DFT results

| Crystal | Space group | System | measured | Theory | Remark | Calculated band gap [eV] |
|---|---|---|---|---|---|---|
| Mg1 O2 Zn1 | I$\bar{4}$2d | - | Mg0.5Zn0.5O (alloy): band gap 4.5 eV (film, metastable solid solution) | GLLB-SC | - | 4.30 |
| portlandite CaH$_{2}$O$_{2}$ | - | biaxially strained by +4.5% in the (0001) plane, cell otherwise fixed | - | GW (G0W0 from PBE) | - | 6.42 |
| Mo1 S3 Te1 W1 | P3m1 | -1.5% (0001) biaxial strain | - | HSE06@PBE | - | 1.02 |
| Ge1 Pt1 Ru3 Si3 | Pm | - | - | DFT-PBEsol | - | 0.00 |
| O3-NaScO$_{2}$ | - | -2.4% uniaxial deformation along [0001] | - | mBJ | - | 5.47 |
| Mo2 Se3 Te1 | P3m1 | - | Mo2 Se3 Te1 (alloy, P63/mmc): optical gap 1.42 eV (1 layer, photoluminescence peak) | GW (G0W0 from PBE) | - | 0.98 |
| I6 Li2 Pb1 Sn1 | P4/m | - | - | HSE06@PBE | - | 1.50 |
| As2 Ni1 O6 | P$\bar{3}$1m | +1% (0001) biaxial strain | - | LDA+U | - | 1.78 |
| S2 Se2 Sn1 Zr1 | - | two-dimensional structure | - | BLYP | - | 0.00 |
| Al2 Ge1 O7 Si1 | Cm | - | - | PBEsol0 | - | 5.99 |
| Al1 Ga3 N4 | P3m1 | -1% uniaxial deformation along [0001] | Al0.25Ga0.75N (alloy): optical gap 4.2 eV (film, nanostructure, 10 K, approximate absorption edge, waveguide layer in GaN quantum dot heterostructure, photoluminescence excitation) | DFT (LDA) | - | 2.23 |
| YAlBN3 | P3m1 | - | - | HSEsol | - | 2.71 |
| SnGeSi | Imm2 | +2% uniaxial strain along [100] | - | DFT-PBEsol | - | 0.00 |
| B6 Ba2 Cd1 O12 | R$\bar{3}$ | - | band gap 4.59 eV (powder, UV-vis-NIR diffuse reflectance) | DFT-PBE | - | 4.32 |
| Sb2 Se1 Te2 | - | two-dimensional structure | - | PBE0@PBE | - | 1.67 |
| W4N3 | I4/mmm | at 8 GPa | - | DFT-PBE | - | 0.00 |
| BC2N | Pmm2 | - | BC2N (phase not stated): band gap 2.0 eV | DFT-PBE | - | 1.70 |
| Al1 Ga1 In3 N2 Sb3 | Cm | - | - | DFT-PBE | - | 0.00 |
| F1 O2 Ta1 | P4$_{2}$/mmc | biaxially strained by -2.4% in the (100) plane, cell otherwise fixed | unstrained F1 O2 Ta1 (perovskite-type with empty A site, Pm-3m): band gap 4.1 eV (powder, diffuse reflectance) | HSE06@PBE | - | 4.02 |
| Bi3 Ge1 Sb1 Te7 | P3m1 | biaxially strained by -4.5% in the (0001) plane, cell otherwise fixed | - | DFT (LDA) | - | 0.00 |
| Al1 Ge1 Ni6 | P4/mmm | +2.4% shear deformation between [001] and [110] | - | DFT-PBE | - | 0.00 |
| C3 Si1 | Imm2 | - | - | PW91 | - | 0.47 |
| Al2PAs | P3m1 | +1.5% biaxial strain in the (0001) plane, other dimensions held | - | DFT-r2SCAN | - | 1.78 |
| Ag1 Mg1 P1 | Pnma | biaxially strained by +3% in the (001) plane, cell otherwise fixed | - | DFT-HSE06 | doubtful: the step to a band edge, which was taken from another method's bands, may not hold here | 0.00 |
| Hf1 N6 Zr5 | P2/m | -1.2% (001) biaxial strain | - | DFT-PBEsol | - | 0.00 |
| BiRuLa2O6 | R3 | - | - | SCAN | - | 0.00 |
| C2 In1 Nb1 | P6$_{3}$mc | -4.5% (0001) biaxial strain | - | HSE06@PBE | - | 1.02 |
| Ba1 Cu2 Se4 Sn1 | Ama2 | - | band gap 1.72 eV (orthorhombic) | HSEsol | - | 1.36 |
| Bi1 In2 Sb1 | P4mm | pressure: 6 GPa | - | LAK | - | 0.00 |
| phenacite-type Ge$_{3}$N$_{4}$ | - | +0.5% (0001) biaxial strain | - | HSE06@PBE | - | 3.02 |
| SiC | P63mc | +1.6% biaxial strain in the (0001) plane | unstrained SiC (hexagonal, P63mc): band gap 2.99 eV (indirect) | MS2 | - | 2.23 |
| Te2 W1 | - | two-dimensional structure | - | AM05 | - | 0.00 |